## Ag5Hf4Zr (P4/mmm)
HSE06 results
computed VBM–CBM gap: 0.00 eV

## defect chalcopyrite HgIn2Te4
HSE06@PBE results
computed VBM–CBM gap: 1.16 eV
experimental value: band gap = 0.86 eV

## O3Sr2Y (P-3m1), P-3m1 order with 17% unlike pairs
HISS+SOC results
computed VBM–CBM gap: 0.00 eV

## CaMo2O8Pb (I-4)
LDA results
computed VBM–CBM gap: 2.68 eV

## MoSSe9Ta4 (R3m), +2.4% biaxial strain in the (0001) plane, other dimensions held
r2SCAN results
computed VBM–CBM gap: 0.00 eV

## stannite-type Cu2SiTe4Zn, +1.5% biaxial strain in the (110) plane
HSE06 results
computed VBM–CBM gap: 0.92 eV
experimental value: unstrained Cu2SiTe4Zn (stannite, I-42m): band gap = 1.47 eV (300 K, direct)

## Ge2Bi2Te5 (Cm), -0.8% biaxial strain in the (100) plane
HSE06 results
computed VBM–CBM gap: 0.40 eV

## C6H5FN2 (P-1)
DD-RSH-CAM results
computed VBM–CBM gap: 6.34 eV

## CSe2 (P42/mnm), at 1.5 GPa
HSE06+D3 results
computed VBM–CBM gap: 2.61 eV

## CaO6SrTi2 (I-42m)
PBEsol results
computed VBM–CBM gap: 2.20 eV

## BrCl5Rb2Ti (I4mm), +1.5% uniaxial strain along [110]
LDA results
computed VBM–CBM gap: 1.74 eV

## Mn2AlB2 MAB phase (Cmmm), +2% uniaxial strain along [001]
PBEsol+DMFT results
computed VBM–CBM gap: 0.00 eV
experimental value: unstrained Mn2AlB2 (Cmmm): band gap = 0 eV (metallic, no gap)